δ′-NbN in P63/mmc, at 8 GPa by r²SCAN => volume 10.4 Å³ per atom; vs measured: NbN (P63/mmc) at ambient pressure: volume 10.55 Å³/atom (diffraction)
TiNbCu2 in Pmmm by revPBE => volume 14.9 Å³ per atom
RhMoWTa in F-43m by vdW-DF-cx => volume 15.7 Å³ per atom
α-Ti in P63/mmc, at 3 GPa by PET-MAD-S 1.6 (machine-learned potential) => volume 16.9 Å³ per atom; vs measured: Ti (P63/mmc) at ambient pressure: volume 17.66 Å³/atom (diffraction)
zinc-blende ZnSe in F-43m, +0.75% biaxial strain in the (001) plane by Stillinger-Weber (force field) => volume 22.9 Å³ per atom; vs measured: unstrained ZnSe (F-43m): volume 22.55 Å³/atom (diffraction)
D022 Al3Ta in I4/mmm, -3.6% biaxial strain parallel to (110) by EAM (force field) => volume 16.1 Å³ per atom; vs measured: unstrained Al3Ta (I4/mmm): volume 15.75 Å³/atom (293 K, diffraction)
NaNCO in R3m by PBEsol => volume 14.2 Å³ per atom; vs measured: volume 13.93 Å³/atom (diffraction)
NaSbSe2 in R-3m by PBE => volume 26.4 Å³ per atom
Na2KSb in Fm-3m, 6 GPa by LDA => volume 22.3 Å³ per atom
BaAu2 in P6/mmm by optB88-vdW => volume 28.4 Å³ per atom; vs measured: volume 27.44 Å³/atom (diffraction)
3R-InAgO2, +0.5% biaxial strain parallel to (0001) by PBEsol => volume 14.7 Å³ per atom; vs measured: unstrained InAgO2 (R-3m): volume 14.63 Å³/atom (diffraction)
bcc W, -2% biaxial strain parallel to (001) by GFN1-xTB (tight binding) => volume 16.8 Å³ per atom; vs measured: unstrained W (Im-3m): volume 15.85 Å³/atom (298 K, diffraction)